r²SCAN predicts that a neutral Va_Ge center (site 1 of 2) in YGe2TaO8 (I-4m2) (36-site supercell, all Δμ = 0 relative to the elemental phases) has an E_form of 10.40 eV. LDA gives a Cd_Pd center in Pt5Pd (P4/mmm) (substituted fraction x = 1/4) a D(E) averaged from about 0.4 eV below to about 0.4 eV above E_F of 1.468 states/eV per atom. HSE06 gives a sheet of ScGeSe3 (Cmc21) (1 layer) a calculated band gap of 0.00 eV. HSE06 predicts that a thin (110)-oriented layer of Zr3NbPd2 (film thickness ~10 Å, {110}-oriented with respect to the parent cubic axes, Ni in place of the outermost Pd) has a work function φ of 3.82 eV. HSE06 gives Cu4InGaAl2S8 (Amm2) a cell volume per atom of 19.3 Å³/atom. r²SCAN gives Nb substituting for Sb (6-fold site) in Sb4Te3 (R-3m) (1 in 28) a ΔE_sub of -0.37 eV. PBEsol gives a neutral Va_Y center (6-fold site) in Y8BTe4S3 (R-3m) (32 atoms/cell) a D(E) averaged from about 0.4 eV below to about 0.4 eV above E_F of 0.341 states/eV per atom. LDA predicts that ZrTa2C3 (I4/mmm) has a D(E) averaged from about 0.2 eV below to about 0.2 eV above E_F of 0.307 states/eV per atom. AM05 predicts that a neutral Se_i center in MnCr2Se4 (P-1) (28-site supercell, all Δμ = 0 relative to the elemental phases) (remark: doubtful: it includes the strain energy of another functional's geometry) has an E_form of 2.73 eV. PBEsol predicts that a neutral Si-on-Ir antisite in ThIrSi3 (I4mm) (under -2% of biaxial strain in the (001) plane (on the ordered crystal's own axes), 25-atom cell, from the pure elements) has an E_form of 3.80 eV. r²SCAN predicts that HfPo (P63/mmc) has a cell volume per atom of 25.4 Å³/atom. When it is measured, the volume is 23.95 Å³/atom (diffraction). PBEsol gives the (100) surface of In5PAs2Sb2 (Imm2) (6.6 Å thick film) a CBM depth below vacuum of 4.55 eV. HISS gives a neutral Va_Pt center (site 2 of 3) in Ca2HfPt4Ga3 (P-4m2) (30 atoms/cell) a D(E) averaged from about 0.4 eV below to about 0.4 eV above E_F of 0.406 states/eV per atom. r²SCAN gives a neutral Va_Ni center (site 2 of 3) in PdNi3Se6 (R3) (30 atoms/cell) a D(E) averaged from about 0.4 eV below to about 0.4 eV above E_F of 0.567 states/eV per atom. r²SCAN predicts that the (100) surface of Y2Au2Bi (P4/mbm) (11.8 Å thick film) has a specific surface energy of 1.09 J/m^2. r²SCAN predicts that Ba2AlSiP (P21/m) has an electron effective mass m* of 0.42 m_e.